Simulation summary

With LDA (VWN), we obtain for ordered AlSb0.5As0.5 [P-4m2] (at 4 GPa) a calculated band gap of 0.62 eV.

Calculations on a two-dimensional crystal of CuI (uniaxial strain εyy = +1.5%, y in-plane and ⊥ shortest lattice vector) with HSEsol yield a calculated band gap of 3.38 eV.

Calculations on CoNi4Si10 [I4/m] (-1% biaxial strain in the (001) plane) with DFT-r2SCAN yield a calculated band gap of 0.00 eV.

With DFT-r2SCAN, we obtain for Hf3TiO8 [I-42m] a calculated band gap of 3.83 eV.

With HSE06@PBE, we obtain for Na3Li3Sb2 [P3m1] (on the lattice of Na3Li3As2) a calculated band gap of 1.26 eV.

Calculations on Ruddlesden-Popper Sr2TiO4 [I4/mmm] with GW (G₀W₀@PBEsol) yield a calculated band gap of 3.97 eV. Experimentally, Sr2TiO4 (I4/mmm) has a band gap of 3.5 eV (powder, UV-Vis against BaSO4).

Calculations on NaSnN [P63mc] ([0001] axis strained uniaxially by -1%) with WC yield a calculated band gap of 1.09 eV.

Calculations on MnP2FeO6 [R3] (ε_biax = -0.5% in the (0001) plane) with DFT-PBE yield a calculated band gap of 0.78 eV.

Calculations on PbCdSe2O6 [Pm] with DFT-PBEsol yield a calculated band gap of 2.84 eV.

With DFT (LDA), we obtain for In3GaAl2Sb6 [Cm] (ε_biax = +1.6% in the (100) plane) a calculated band gap of 0.00 eV.

With DFT-r2SCAN, we obtain for LaGe [Cmcm] a calculated band gap of 0.00 eV. Measurements on LaGe (Pnma) find a band gap of 0 eV (metallic, no gap).

Calculations on Ga2AlAs3 [I-4m2] with GW (G₀W₀@PBEsol) yield a calculated band gap of 1.68 eV.

Calculations on a two-dimensional crystal of InSbSe2Te with DFT-PBEsol yield a calculated band gap of 0.00 eV.

Calculations on tetragonal PbTiO3 [P4mm] with rVV10 yield a calculated band gap of 1.83 eV.

Calculations on h-BN (ε_biax = +3% in the (0001) plane) with GW (G₀W₀@PBE) yield a calculated band gap of 4.76 eV. In the lab, unstrained BN (hexagonal, P63/mmc) shows a band gap of 6.4 eV (approximate).

Calculations on Ge3As4 [I-43d] (ε_biax = -0.8% in the (001) plane) with HSEsol (remark: doubtful: the step to a band edge, which was taken from another method's bands, may not hold here) yield a calculated band gap of 0.00 eV.

Calculations on AuHO [Aem2] with optB86b-vdW yield a calculated band gap of 0.25 eV.

With DFT-PBEsol, we obtain for Cd2SeTe [P3m1] (at 8 GPa) a calculated band gap of 0.49 eV.

With DFT-r2SCAN, we obtain for ordered Ge0.75Si0.25O2 [P2/m] a calculated band gap of 3.07 eV.

With DFT-PBEsol, we obtain for rock-salt HfC ([001] axis strained uniaxially by -2%) a calculated band gap of 0.00 eV.

Calculations on InVO4 [I41/a] ([110] axis strained uniaxially by +1.5%) with DFT-HSE06 (remark: doubtful: the step to a band edge, which was taken from another method's bands, may not hold here) yield a calculated band gap of 3.06 eV.

Calculations on delta-TiN ([001] axis strained uniaxially by +3%) with DFT-PBE yield a calculated band gap of 0.00 eV. In experiments on unstrained TiN (rock-salt (B1), Fm-3m), the band gap is 0 eV (a metal, no gap).

With PBE0, we obtain for PbZrO3 [P4mm] a calculated band gap of 3.86 eV.

With DFT-PBEsol, we obtain for Ge2SiN4 [Pm] (sheared by +1.2% between the [001] and [010] axes) a calculated band gap of 2.82 eV.